compound & symmetry & method & result & measured \\
\hline
Pd3Te4 & R-3m, rhombohedral & PET-OMAD-S (machine-learned potential) & G_VRH 15.04 GPa; Young's modulus (Voigt–Reuss–Hill average) 42.00 GPa; elastic constant C11 112.1 GPa; elastic constant C12 73.76 GPa; elastic constant C13 49.13 GPa; elastic constant C33 71.76 GPa & - \\
Cs2IBr3 & Cm & DFT-PBEsol & G_VRH 2.93 GPa; Young's modulus (Voigt–Reuss–Hill average) 7.96 GPa; highest Γ-point phonon frequency of the simulation cell 192.6 cm⁻¹; ν (Hill average) 0.359; polycrystalline longitudinal sound velocity 1.894 km/s; transverse elastic wave velocity in the polycrystal 0.888 km/s & - \\
BaAl2S4 & P4/nbm, tetragonal & SevenNet-l3i5+D3(BJ) (machine-learned potential) & G_VRH 17.83 GPa; Young's modulus (Voigt–Reuss–Hill average) 45.43 GPa; elastic constant C11 52.93 GPa; elastic constant C12 17.58 GPa; elastic constant C13 19.55 GPa; elastic constant C33 92.50 GPa & - \\
BN & P-6m2, hexagonal & rev-vdW-DF2 & G_VRH 96.24 GPa; Young's modulus (Voigt–Reuss–Hill average) 235.0 GPa; elastic constant C11 889.1 GPa; elastic constant C12 201.7 GPa; elastic constant C13 -0.59 GPa; elastic constant C33 36.71 GPa & BN (hexagonal, P63/mmc): Young's modulus = 33.78 GPa (ceramic, 298 K, hot-pressed, perpendicular to pressing); BN (zincblende, F-43m): shear modulus = 399 GPa (single crystal, Brillouin scattering) \\